Computed values

Sr2TiMnO6 in Fm-3m, -2.4% biaxial strain parallel to (001) by MACE-MPA-0 (machine-learned potential) -> V/N 11.6 Å³/atom
ZrO2 in P42/nmc, at 7.5 GPa by r2SCAN meta-GGA -> V/N 10.9 Å³/atom [experiment: ZrO2 (P42/nmc) at ambient pressure: volume = 11.16 Å³/atom (diffraction)]
InGaNSb in R3m, +1% biaxial strain parallel to (0001) by GGA-PBE -> V/N 22.7 Å³/atom
Cs2O (cesium monoxide) in R-3m by PET-OMat-S (machine-learned potential) -> V/N 39.2 Å³/atom [experiment: volume = 33.10 Å³/atom (diffraction)]
Sn3SSeTe in Imm2 by GGA-PBEsol -> V/N 27.0 Å³/atom
ZnSe2O5 (zinc diselenite) in Pbcn by r2SCAN meta-GGA -> V/N 13.4 Å³/atom
Cd2SeTe in P3m1, +1.6% biaxial strain parallel to (0001) by PET-OMat-S (machine-learned potential) -> V/N 33.7 Å³/atom
wakefieldite (yttrium vanadate), under uniaxial strain of -1.5% in the [110] direction by GGA-PBEsol -> V/N 13.1 Å³/atom [experiment: unstrained YVO4 (I41/amd): volume = 13.28 Å³/atom (diffraction)]
Hf3CN2 in C2/m, -3% biaxial strain in the (001) plane by r2SCAN meta-GGA -> V/N 11.3 Å³/atom
Li13Sn5 in P-3m1, external pressure of 3 GPa by SevenNet-0 (machine-learned potential) -> V/N 16.7 Å³/atom [experiment: Li13Sn5 (P-3m1) at ambient pressure: volume = 18.20 Å³/atom (diffraction)]
FeCoPd in Imm2 by GGA-PBEsol -> V/N 12.3 Å³/atom
FeB-type titanium monosilicide, under uniaxial strain of -0.75% in the [001] direction by AM05 -> V/N 14.5 Å³/atom